DFT-r2SCAN predicts that RbZn2ScS4 (space group P-3m1) has a magnetic moment of 0.00 Bohr magnetons per atom.
r2SCAN+rVV10 gives ScZnCsS3 (space group No. 63) (remark: without LO-TO splitting) a highest phonon wavenumber at q = 0 (without LO–TO splitting) of 349 cm⁻¹.
r2SCAN+rVV10 predicts that NH4InBr2 (space group No. 216) has a computed E_gap of 3.08 eV.
DFT-r2SCAN predicts that YLuB4 (space group No. 191) has a formation energy of -0.70 eV/atom.
DFT-r2SCAN predicts that NiLaH3 (space group No. 221) has an atomic volume of 10.0 A^3/atom.
r2SCAN+rVV10 predicts that Th2LaB2C3 (space group No. 10) has a formation energy of -0.37 eV/atom.
DFT-r2SCAN predicts that LaPbSbTe4 (space group No. 10) has a mass per unit volume of 6.34 g/cm³, an energy relative to competing phases of 113 meV/atom and a cohesive energy Ec of 3.38 eV/atom.
PET-OMAD, quasi-harmonic to first order, on a structure that the potential relaxed and DFT didn't gives Pd3LiH4 (space group No. 221) an αc (300 K, MLIP) of 13.8 ppm/K.
DFT-r2SCAN gives R-Nb2O5 an atomic volume of 14.0 A^3/atom. When it is measured, the volume is 14.64 Å³/atom (diffraction).
DFT-r2SCAN gives bcc Fe (space group No. 229) a formation energy of 0.00 eV/atom.
DFT-r2SCAN gives Rh2NiLaB2 (space group No. 65) a mass per unit volume of 9.07 g/cm³, an energy relative to competing phases of 57 meV/atom, a cohesive energy Ec of 5.92 eV/atom and a total density of states (TDOS) at EF of 0.32 per eV per atom.
DFT-r2SCAN predicts that Ta2MgBaO6 (space group No. 146) (remark: the magnetic order is undecided) has a magnetic moment of 0.08 Bohr magnetons per atom.
DFT-r2SCAN gives CuSrGe3 (space group No. 107) an atomic volume of 19.9 A^3/atom.
DFT-r2SCAN predicts that Mg2WRe2O12 (space group P21/c) has a mass per unit volume of 4.61 g/cm³, an energy relative to competing phases of 29 meV/atom and a cohesive energy Ec of 5.80 eV/atom.
PBEsol, harmonic predicts that Au2K4O (space group No. 139) (element: K) has a lowest zone-centre optic phonon frequency in PBEsol (negative values denote imaginary modes) of 29 cm⁻¹, a highest zone-centre vibrational frequency in PBEsol neglecting LO–TO splitting of 265 cm⁻¹, a min ωph(q) over cell-doubling q (PBEsol, < 0 if imaginary) of 11 cm⁻¹, a largest imaginary phonon frequency from PBEsol (shown as negative, 0 if none) of 0 cm⁻¹, a maximum lattice vibrational frequency at the PBEsol level of 308 cm⁻¹ and a ⟨ωph⟩ from PBEsol of 105 cm⁻¹.
DFT-HSE06 predicts that Mg4HgO5 (space group P3m1) has a computed smallest direct gap of 3.09 eV.